At the LDA level, B1 CaSe (at p = 4 GPa) shows a volume of 23 Å³ per atom.
According to PBEsol, BeAu (Pm-3m) has a volume of 13 Å³ per atom. Experimentally, BeAu (P213) has a volume of 12.71 Å³/atom (diffraction).
According to PET-OMat-S (machine-learned potential), chalcopyrite-type LiPN<sub>2</sub> (at p = 20 GPa) has a volume of 8 Å³ per atom. In experiments on LiPN2 (I-42d) at ambient pressure, the volume is 9.31 Å³/atom (diffraction).
At the optB88-vdW level, Ti2ZrC3 (I4/mmm) shows a volume of 11 Å³ per atom.
At the PBEsol level, TaRuCo2 (P4/mmm) shows a volume of 13 Å³ per atom.
According to PBEsol, W<sub>3</sub>Ni (Pm-3m) has a volume of 14 Å³ per atom.
At the GFN1-xTB (tight binding) level, zinc-blende BP (F-43m) (-3% uniaxial strain along [111]) shows a volume of 12 Å³ per atom. As measured, unstrained BP (F-43m) has a volume of 11.77 Å³/atom (diffraction).
According to r2SCAN, B20 PtAl (at p = 3 GPa) has a volume of 14 Å³ per atom.
At the PBEsol level, ScSe (P6<sub>3</sub>/mmc) shows a volume of 20 Å³ per atom. In the lab, ScSe (Fm-3m) shows a volume of 20.09 Å³/atom (diffraction).
At the PET-OMAD-S (machine-learned potential) level, cubic Laves phase LaIr<sub>2</sub> shows a volume of 19 Å³ per atom. In the lab, it shows a volume of 18.92 Å³/atom (diffraction).
At the PBEsol level, rock-salt ScAs (Fm-3m) (at 10 GPa) shows a volume of 18 Å³ per atom. Experiment gives ScAs (Fm-3m) at ambient pressure a volume of 20.39 Å³/atom (diffraction).
At the LDA level, V2AlC MAX phase (P63/mmc) (at 3 GPa) shows a volume of 11 Å³ per atom.
According to PET-OMAD-S (machine-learned potential), rocksalt TaC (Fm-3m) has a volume of 11 Å³ per atom. When it is measured, the volume is 11.04 Å³/atom (diffraction).
According to PBEsol, WTaC<sub>2</sub> (Pmm2) has a volume of 11 Å³ per atom.
According to PET-OMAD-S (machine-learned potential), rocksalt NaBr has a volume of 26 Å³ per atom. Experimentally, it has a volume of 26.65 Å³/atom (305 K, diffraction).
At the PBE level, RbLuS<sub>2</sub> (R-3m) shows a volume of 27 Å³ per atom. Measurements on it find a volume of 26.25 Å³/atom (293 K, diffraction).
At the PBE level, rock-salt ZrN (Fm-3m) shows a volume of 12 Å³ per atom. Experimentally, it has a volume of 11.99 Å³/atom (diffraction).
At the PET-OMAD-S (machine-learned potential) level, Ca<sub>2</sub>NCl (R-3m) shows a volume of 18 Å³ per atom.
According to LAK, Mo (Im-3m) has a volume of 16 Å³ per atom. When it is measured, the volume is 15.59 Å³/atom (diffraction).
According to PET-OMAD-S (machine-learned potential), CsK3Br4 (Pm-3m) has a volume of 39 Å³ per atom.
At the LDA level, otavite (CdCO3) (R-3c) shows a volume of 11 Å³ per atom. Experiment gives CdCO3 (R-3c) a volume of 11.39 Å³/atom (diffraction).
According to PBEsol, CsRb<sub>3</sub>Br<sub>4</sub> (Pm-3m) has a volume of 42 Å³ per atom.
At the vdW-DF-cx level, AlB2-type MgB<sub>2</sub> (P6/mmm) (+0.8% strain applied along the [0001] axis) shows a volume of 10 Å³ per atom. As measured, unstrained MgB2 (P6/mmm) has a volume of 9.68 Å³/atom (diffraction).
According to PET-OMat-S (machine-learned potential), ScGaN<sub>2</sub> (P3m1) has a volume of 13 Å³ per atom.
According to PBEsol, HfPtSi (F-43m) has a volume of 18 Å³ per atom. In the lab, HfPtSi (Pnma) shows a volume of 15.91 Å³/atom (diffraction).
At the PBE level, CaB<sub>2</sub>SnO<sub>6</sub> (R-3) shows a volume of 11 Å³ per atom. When it is measured, the volume is 10.96 Å³/atom (diffraction).
According to PET-OMat-S (machine-learned potential), Mo2IrCu (Pmm2) has a volume of 14 Å³ per atom.
At the PET-OMAD-S (machine-learned potential) level, HfNbC<sub>2</sub> (P4/mmm) (1/1 SL) shows a volume of 12 Å³ per atom.
According to LDA, Ba<sub>3</sub>PbSe<sub>4</sub> (Pm-3m) has a volume of 33 Å³ per atom.
According to PBEsol, α-MoB2 (P6/mmm) has a volume of 9 Å³ per atom. As measured, MoB2 (P6/mmm) has a volume of 8.36 Å³/atom (diffraction).
According to PBEsol, AlB2-type ZrB<sub>2</sub> (at p = 10 GPa) has a volume of 10 Å³ per atom. In experiments on ZrB2 (P6/mmm) at ambient pressure, the volume is 10.18 Å³/atom (diffraction).
According to MEAM (force field), gamma-TiAl (P4/mmm) (1/1 SL) has a volume of 17 Å³ per atom.